DFT results

Crystal  Symmetry  Case  Method  Volume per atom [Å3/atom]  measured
PtTl$_2$  I4/mcm  -  DFT-PBE  23.4  volume = 21.58 Å³/atom (diffraction)
Nb$_2$CH  P3m1  -  DFT (r2SCAN)  11.2  -
BF$_3$Ga$_2$O$_3$  P321  -  DFT (r2SCAN)  9.5  -
B$_2$O$_5$Si  C2  -  DFT (r2SCAN)  14.2  -
KLiTe  F$\bar{4}$3m  -  DFT (r2SCAN)  29.4  KLiTe (P4/nmm): volume = 30.12 Å³/atom (diffraction)
Fe$_2$LiO$_4$Zn  I$\bar{4}$m2  -  DFT (r2SCAN)  9.2  -
EuKPSe$_4$  P2$_1$/m  -  r2SCAN+rVV10  28.4  volume = 29.30 Å³/atom (173 K, diffraction)
Ir$_2$NiSi  Pnma  -  DFT (r2SCAN)  13.0  -
SrRh2Ge2  I4/mmm  -  DFT (r2SCAN)  19.1  -
As$_3$Pd$_5$Sr  Cmcm  -  DFT (r2SCAN)  18.5  -
Ba$_2$Bi$_3$GaRb$_2$  Pm  -  DFT (r2SCAN)  43.9  -
infinite-layer BaFeO$_2$  -  -  r2SCAN+U  15.8  -
Ag$_4$MgTm  F$\bar{4}$3m  -  DFT (r2SCAN)  19.8  -
rutile (titanium(IV) oxide)  -  -  DFT-PBE  10.7  volume = 10.41 Å³/atom (diffraction)
BeFeN$_2$  I$\bar{4}$2d  -  DFT (r2SCAN)  8.8  -
cobalt monoboride  Cmcm  no spin  DFT-PBE  7.8  CoB (Pnma): volume = 7.86 Å³/atom (diffraction)
CoHf(BO3)2  R-3  -  r2SCAN+U  9.9  -
tungsten(IV) telluride  Pa$\bar{3}$  no spin  r2SCAN+rVV10  24.4  -
Cs3AuSn4  Pmmn  -  DFT (r2SCAN)  43.9  -
hexasodium disilicate  P1  -  DFT (r2SCAN)  12.7  -
hexagonal antiperovskite Ba$_3$LiN  -  -  DFT (r2SCAN)  41.0  -
Hf$_2$InMn  Fm$\bar{3}$m  -  DFT (r2SCAN)  20.1  -
Cl$_6$LuY  R3  -  DFT (r2SCAN)  31.1  -
LiCa2Pt  Fm-3m  -  DFT (r2SCAN)  22.9  -